{"compound": "2H-TaS2", "space_group": "P6_3/mmc", "system": "ε_biax = +1% in the (0001) plane", "method": "r2SCAN+D3(BJ)", "volume [Å³ per atom]": 19.6, "experiment": "unstrained TaS2 (P63/mmc): volume = 19.18 Å³/atom (diffraction)"}